Q: What does HSE06 give for Fe3Ge (space group Pm-3m) (+1.6% biaxial strain in the (001) plane, other dimensions held)?
A: The computed band gap is 0.00 eV.

Task: estimate the r2SCAN result for Ta2GaC MAX phase ((0001) in-plane biaxial strain of -2.4%).
Answer: computed band gap 0.00 eV

Task: estimate the HSE12s result for Sc3RhNi2 (space group P4/mmm, tetragonal).
Answer: computed band gap 0.00 eV

As measured, GaP (P63mc) has a band gap of 2.19 eV (nanostructure, film, 10 K, photoluminescence excitation).
Task: estimate the HSE06 result for wurtzite GaP (space group P63mc, hexagonal) ((10-10) in-plane biaxial strain of -1.5%).
Answer: computed band gap 1.97 eV

When unstrained HfSiO4 (amorphous) is measured, the band gap is 6.0 eV.
Q: What does LDA give for scheelite-type HfSiO4 (space group I41/a, tetragonal) ((110) in-plane biaxial strain of +1.2%)?
A: The computed band gap is 4.74 eV.

Q: What does evGW@r2SCAN give for MgCu2HfTe4 (space group I-42m, tetragonal)?
A: The computed band gap is 1.77 eV.

Q: What does DSH give for K2Mg2PAs (space group P4mm, tetragonal)?
A: The computed band gap is 2.53 eV.

Q: What does HSE06 give for PdF3 (space group R-3c, rhombohedral) (sheared by +3.6% between the [1-100] and [11-20] axes)?
A: The computed band gap is 0.00 eV.

Q: What does rSCAN give for TaRh2Cu (space group P4/mmm, tetragonal)?
A: The computed band gap is 0.00 eV.

Task: estimate the revTPSS result for Ti2Se (space group P63/mmc, hexagonal) (lattice fixed to that of Hf2Se).
Answer: computed band gap 0.00 eV

Q: What does HSE06 give for TiHfNiAu (space group P4mm, tetragonal) (lattice fixed to that of TiTaNiAu)?
A: The computed band gap is 0.00 eV.

Q: What does HSE06 give for TiAlGe (space group P-62m, hexagonal) (lattice fixed to that of ScAlGe)?
A: The computed band gap is 0.00 eV.